First-principles data

[HSE06 with spin-orbit coupling] magnesium beryllium tin arsenide (MgBeSn2As4) (space group I-42m): excess of the least direct gap over the band gap by HSE06 with spin-orbit coupling = 0.06 eV, narrowing of HSE06's band gap by spin-orbit coupling = 0.12 eV
[DFT-r2SCAN] Ni2FeO4 (space group Fd-3m): largest atomic moment = 3.55 μB, magnetisation = 0.34 T, size of the spin polarisation at Fermi level = 100 %
[r2SCAN+rVV10] sodium aluminate (NaAlO2) (space group Pna21), (011)-oriented surface: surface energy = 1.59 J/m²
[DFT-r2SCAN] intermetallic TaPd6Zn(113) (space group P4/mmm): surface energy = 1.82 J/m²
[DFT-r2SCAN] intermetallic Fe11Pt5 (space group P4/mmm): bulk modulus = 198 GPa
[DFT-HSE06] Bi4Te5S (space group Cm): computed least direct gap = 0.71 eV, computed band gap with spin-orbit coupling = 0.00 eV
[DFT-r2SCAN] indium aluminum nitride (InAlN2) (space group Pna21), neutral In vacancy, in the indium-rich limit: formation energy = 6.20 eV
[DFT-HSE06] sodium antimony disulfide (NaSbS2) (space group C2/m): computed band gap = 0.87 eV; vs experiment: NaSbS2 (monoclinic, C2/c): band gap = 1.73 eV (powder, 300 K, UV-Vis diffuse reflectance)
[the Bethe-Salpeter equation (on r2SCAN's bands, from HSE06's gap)] lanthanum molybdenum oxide (La6MoO12) (space group R-3), gap: HSE06: photon energy of the first bright exciton (counted from HSE06's gap) = 3.68 eV
[DFT-r2SCAN] copper zinc nitride (Cu3ZnN) (space group Pm-3m): density = 7.61 g/cm³, energy above competing phases = 339 meV/atom, cohesive energy = 3.31 eV/atom, states at Fermi level = 0.43 per eV per atom
[DFT-r2SCAN] half-Heusler SnPtMn: bulk modulus = 115 GPa
[DFT-r2SCAN] TmLiSiO4 (space group Pnma): depth of the self-trapped hole's level = 2.43 eV, hole self-trapping energy = 0.954 eV
[DFT-r2SCAN] intermetallic TiNbRe2(221) (space group Fm-3m): work function = 4.15 eV
[r2SCAN+rVV10] Cd5TeSe4 (space group I-4): shear modulus = 14 GPa, Young's modulus = 39 GPa
[DFT-r2SCAN] HfNb2Tc (space group Immm): bulk modulus = 183 GPa
[r2SCAN+rVV10] sodium thiocyanate (NaSCN) (space group Pnma), (011)-oriented surface: ionization energy = 6.09 eV
[DFT-r2SCAN] Lu7Nb8CrC16 (space group P-1) (remark: the magnetic order is undecided): magnetic moment = 0.00 μB per atom
[r2SCAN, for its lowest face] cadmium zinc telluride (CdZnTe2) (space group P-4m2): surface energy = 0.28 J/m², ionisation energy of the face = 5.46 eV
[DFT-r2SCAN] intermetallic Nb3Au2(110) (space group I4/mmm): work function = 4.66 eV
[DFT-r2SCAN] sodium monouranate (Na2UO4) (space group Pbam): electron effective mass = 12.48 electron masses
[r2SCAN+rVV10 with the RPA's correction] silver mercury sulfide (Ag2HgS2) (space group C2/m), neutral S vacancy: energy of a vacancy of S with the RPA's correction = 1.48 eV
[DFT-r2SCAN] hafnium cobalt silicide (Hf2Co3Si4) (space group Pbcn): mean energy of a set of vacancies = 1.80 eV
[DFT-r2SCAN] Al6C3N2 (space group R-3m): computed band gap = 1.24 eV
[r2SCAN+rVV10] magnesium mercury sulfide (MgHg4S5) (space group I-4m2), (001)-oriented surface: surface energy = 0.31 J/m²